Calculated properties

Compound & Space group & Theory & Remark & Result & measured \\
\hline
Mn$_{3}$B$_{4}$ & Immm & HSEsol & - & mean atomic volume 8.2 Å³/atom & volume = 8.24 Å³/atom (diffraction) \\
chalcopyrite ZnSiAs$_{2}$ & - & revPBE+D3 & - & static dielectric constant κ 13.6 & - \\
HoAu2 & I4/mmm & r2SCAN+D4 & - & mean atomic volume 20.2 Å³/atom & volume = 20.15 Å³/atom (diffraction) \\
spinel Ag$_{2}$MoO$_{4}$ & - & HSE06+D3 & D3 may have made this false; of the electrons alone, at long wavelengths & refractive index (RI) 2.06; n$_{max}$ − n$_{min}$ 0.000 & - \\
LaNiO$_{2}$ & P4/mmm & revTPSS & - & mean atomic volume 13.0 Å³/atom & - \\
TmFeO$_{3}$ & Pnma & revPBE & - & lattice parameter along the a axis 5.634 angstrom; lattice parameter b 7.690 angstrom; c lattice constant 5.257 angstrom & a = 5.576, b = 7.584, c = 5.251 Å (diffraction, on the paper's own axes) \\
cattierite (CoS$_{2}$) & - & HSE06+D3 & near a switch in D3 & isotropic shear modulus 87.2 GPa; E (polycrystalline average) 204 GPa; aggregate Poisson's ratio 0.170 & - \\
LuNi & Pnma & OFR2 & - & mean atomic volume 18.1 Å³/atom & - \\
chalcopyrite CdSiAs$_{2}$ & - & PBE+D3 & - & electronic dielectric constant 13.4 & electronic permittivity = 11.6 (in the basal plane) \\
spinel Na$_{2}$MoO$_{4}$ & - & r2SCAN+D3 & - & calculated band gap E$_{g}$ 4.88 eV & optical gap = 4.57 eV (absorption edge from [F(R)hv]^2 plot, UV-Vis diffuse reflectance) \\
Ni2NbAl & Fm-3m & vdW-DF3-opt2 & - & lattice parameter along the a axis 5.957 angstrom & a = 5.974 Å (Cu2MnAl type) \\
CoGa$_{3}$ & P4$_{2}$/mnm & r2SCAN & - & mean atomic volume 15.3 Å³/atom & volume = 15.60 Å³/atom (diffraction) \\